Pd12Zn3Bi (P4/mmm), Mg substituting for Zn (site 2 of 2), 1 in 6
functional: AM05
remark: doubtful: it includes the strain energy of another functional's geometry
substitution energy E_sub: -0.6 eV

In6NP3As2 (Cm), neutral In-site vacancy (V(In)) (site 1 of 6), 36-atom cell
functional: WC
theoretical HOMO-LUMO energy gap ΔEHL: 0.000 eV

Nb9Bi2S16 (Cm), close pair
functional: HSE06+D3(BJ)
remark: doubtful: it includes the strain energy of another functional's geometry
E(pair) − E(isolated defects): 0.275 eV

Nb2VMo (110) (Fm-3m), 11.2 Å film
functional: r2SCAN
average nearest-neighbor distance: 2.703 angstrom
extent of the slab's atomic coordinates along the surface normal: 8.936 angstrom
shortest nearest-neighbor distance: 2.671 angstrom

BaSrBiAt (R3m), (11-20) surface, 10.0 Å film
functional: HSE06
electron affinity: 2.6 eV

YTaO4 (Pmn21), neutral Y-site vacancy (V(Y)), 24-atom cell
functional: r2SCAN
remark: doubtful
theoretical widest band gap in the vicinity of the Fermi level: 1.839 eV
lab value: undoped YTaO4 (phase not stated): optical gap 5.0 eV (luminescence excitation spectrum)

H2CuSe2O6 (P21/c), Li substituting for Cu, 1 in 4
functional: HSE06
remark: not the ground state
theoretical HOMO-LUMO energy gap ΔEHL: 0.000 eV
total magnetization of the cell: 2 μ_B
highest spin moment of any atom: 0.751 μ_B

Cd5HgSSe5 (R3), Sb incorporated on the Se sublattice (Sb(Se)) (site 2 of 3), 1 in 20
functional: AM05
total magnetization of the cell: 1 μ_B
highest spin moment of any atom: 0.212 μ_B

YPt2Pd3 (R-3m)
functional: HSE06
density of states within about 0.4 eV of the Fermi energy: 0.427 states/eV per atom

ZnIn2S2Se2 (P1), As incorporated on the S sublattice (As(S)) (site 2 of 2), 1 in 10
functional: SevenNet-0 (machine-learned potential)
substitution energy E_sub: 1.2 eV

Rb2PdH2 (001) (I4/mmm), 6.3 Å film
functional: evGW0@PBEsol
remark: doubtful
theoretical direct band gap: 3.028 eV

TiNb2Sb (P42/mmc)
functional: r2SCAN+rVV10
density of states within about 0.4 eV of the Fermi energy: 0.999 states/eV per atom

Ti3AgS6 (11-20) (R-3), 5.8 Å film
functional: HSE06
VBM depth below vacuum: 5.1 eV

GeTiTe3, neutral Ti-site vacancy (V(Ti)) in a sheet, 30-atom cell
functional: PBEsol
E_vac − EF: 4.9 eV

KNaGdTaO5 (100) (P4/nmm), 11.3 Å film
functional: HISS
highest spin moment of any atom: 6.947 μ_B

ZrInTe (P4/nmm), I incorporated on the Te sublattice (I(Te)), 1 in 8
functional: SCAN+rVV10
density of states within about 0.4 eV of the Fermi energy: 0.467 states/eV per atom

NbV2 (P63/mmc), (10-10) surface, 4.4 Å film
functional: HSE06
density of states within about 0.2 eV of the Fermi energy: 0.942 states/eV per atom

MgZrN2 (101) (I41/amd), 4.0 Å film
functional: r2SCAN+SOC
theoretical direct band gap: 2.103 eV

Ga3Al2N2P3 (Cm), C substituting for N (next to 2 Al and 2 Ga), 1 in 6
functional: r2SCAN+SOC
theoretical widest band gap in the vicinity of the Fermi level: 0.486 eV
theoretical HOMO-LUMO energy gap ΔEHL: 0.000 eV

MgLa2Al (P4/mmm)
functional: PBEsol
cell volume per atom: 28 Å³/atom

chalcopyrite AgGaSe2 (I-42d), Cd substituting for Ag, 1 in 10
functional: PBEsol
substitution energy E_sub: 0.1 eV

antiperovskite Fe3ZnC
functional: AM05
density of states within about 0.4 eV of the Fermi energy: 0.958 states/eV per atom
spin polarisation of the electronic states near the Fermi level: -50.49 %
highest spin moment of any atom: 1.471 μ_B

Sr2HfS4 (100) (Pbam), 14.6 Å film
functional: PBEsol
electron affinity: 3.6 eV

ordered PbSe0.5Te0.5 (Pmmn)
functional: HSE12
theoretical VBM–CBM gap: 1.0 eV
lab value: PbSe0.5Te0.5 (alloy, Fm-3m): band gap 0.3 eV (300 K, optical gap)